{"formula": "ordered In0.5Ga0.5S", "case": "freestanding sheet, at the lattice parameters of InGaSe2", "xc": "HSE06@PBE", "calculated smallest direct gap [eV]": 2.124}
{"formula": "hexagonal zinc selenide", "xc": "PW91", "calculated smallest direct gap [eV]": 1.175, "measured": "band gap 2.8 eV (wurtzite, 0 K, direct)"}
{"formula": "β′-molybdenum trioxide", "sg": "#14", "case": "(001) biaxial strain, ε = -0.5%", "xc": "LDA", "calculated smallest direct gap [eV]": 1.315, "measured": "MoO3 (orthorhombic alpha-MoO3, Pnma): smallest direct gap 3.2 eV (nanostructure, diffuse reflectance spectroscopy)"}
{"formula": "GeTe", "case": "sheet", "xc": "HSE06@PBE", "calculated smallest direct gap [eV]": 1.180}